- Mn3WO6 (R-3, #148): HSE12 (remark: not the ground state) theoretical largest gap near EF 3.281 eV, theoretical energy gap between occupied and unoccupied states 3.281 eV, maximum site-projected spin moment 4.384 Bohr magnetons [experiment: Mn3WO6 (Ni3TeO6-type, R3): ordered moment = 4.2 μB (for Mn, 5 K, neutron powder diffraction)]
- ordered Si0.5Ge1.5N2O (P1, #1): GW (G0W0@r2SCAN) theoretical largest gap near EF 5.534 eV, theoretical energy gap between occupied and unoccupied states 5.534 eV
- SrAlSiH (P3m1, #156): r2SCAN+D3(BJ) atomic volume 19 Å³/atom
- KScSeTe (R3m, #160), neutral point defect V_Se, 28-atom host supercell: hybrid DFT (HSE06) (remark: doubtful: the moment doesn't fit the electron count, so bands are partly filled on this k-mesh) theoretical largest gap near EF 1.025 eV, theoretical energy gap between occupied and unoccupied states 0.000 eV, net μ_spin per cell 0.750 Bohr magnetons, maximum site-projected spin moment 0.071 Bohr magnetons
- alpha-Si3N4 (P31c): PET-OMat-S (machine-learned potential) ΔHf -1.2 eV per atom [experiment: formation enthalpy = -850.9 kJ/mol, or -1.26 eV/atom (α)]
- Cs2BaI4 (C2/m, #12), (010) surface, 5.1-Å-thick slab: DFT-PBEsol conduction band minimum below the vacuum level 2.0 eV
- AgAu11Zn6Ga12 (P31m, #157): DFT-PBEsol N(E) within ~0.4 eV of EF 0.356 states/eV per atom
- 2H-YCuO2 (P63/mmc, #194), point defect Zn_Cu, 1 out of 8: MS1 net μ_spin per cell 1 Bohr magnetons, maximum site-projected spin moment 0.176 Bohr magnetons
- MnCo2Fe3 (P-3m1, #164): DFT-PBEsol formation energy referenced to the Pm-3m phases of CoFe and MnFe 46.17 meV/atom
- ordered Cd0.375Zn0.625S0.625Se0.375 (Cm, #8), neutral point defect V_Zn (site 4 of 5), 32-atom host supercell: DFT-PBEsol theoretical largest gap near EF 1.313 eV, theoretical energy gap between occupied and unoccupied states 0.000 eV
- CuBiO2 (C2/m, #12), (010) surface, 5.4-Å-thick slab: DFT-PBEsol conduction band minimum below the vacuum level 3.5 eV
- γ-Mg2SiO4, point defect Cu_Si, 1 out of 8: DFT (r2SCAN) substitution energy E_sub 9.9 eV
- rock-salt USb: DFT (LDA) atomic volume 28 Å³/atom [experiment: volume = 29.66 Å³/atom (diffraction)]
- CaNi2F6 (C2/m): DFT (r2SCAN) atomic volume 13 Å³/atom
- AuAl (Pnma), Zn substituting for Al, 25% Zn: hybrid DFT (HSE06) N(E) within ~0.4 eV of EF 0.193 states/eV per atom
- hexagonal BaTiO3, point defect W_Ti (site 1 of 2), 1 out of 6: DFT-PBEsol substitution energy E_sub 3.3 eV